First-principles data

1. CdMoF6 [R-3], (0001)-plane biaxial strain: -0.8%: DFT (r2SCAN) net magnetization 0.25 μB per atom
2. Ta2PdS6 [C2/m], +2% biaxial strain in the (100) plane: HSEsol calculated direct gap Eg,dir 0.931 eV
3. RbCaSbBr6 [P312]: PET-MAD-S 1.6 (machine-learned potential) bulk modulus B 11 GPa
4. HfNb2Si2C5 [R3m], -3% biaxial strain in the (0001) plane: DFT (r2SCAN) electronic DOS in a window of about ±0.2 eV centered on the Fermi energy 0.379 states/eV per atom, strain energy 29.48 meV/atom, average in-plane stress (tensile positive) -12.51 GPa
5. Te [P3_121]: TPSSh volume 35.2 Å³ per atom [experimental value: volume 33.94 Å³/atom (diffraction)]
6. BaCoF6 [R-3m]: PET-OMat-S (machine-learned potential) volume 14.3 Å³ per atom
7. Ba2LuRuO6 [P4/mmm]: hybrid DFT (HSE06) net magnetization 0.29 μB per atom
8. SrPd2ZnAl [I-4m2]: rSCAN volume 20.0 Å³ per atom
9. Ga7AlTe2Se6 [P3m1]: r2SCAN+D3(BJ) harmonic mean of the directional hole effective masses 0.340 m_0
10. Au2Ag4Sn3 [P-1]: DFT-PBEsol electronic DOS in a window of about ±0.2 eV centered on the Fermi energy 0.331 states/eV per atom
11. AlB2-type CrB2 [P6/mmm], +2% biaxial strain in the (0001) plane, other dimensions held: vdW-DF2 net magnetization 0.47 μB per atom
12. TaNb2Si6 [I212121], I212121 order with 67% unlike pairs: vdW-DF-cx electronic DOS in a window of about ±0.4 eV centered on the Fermi energy 0.313 states/eV per atom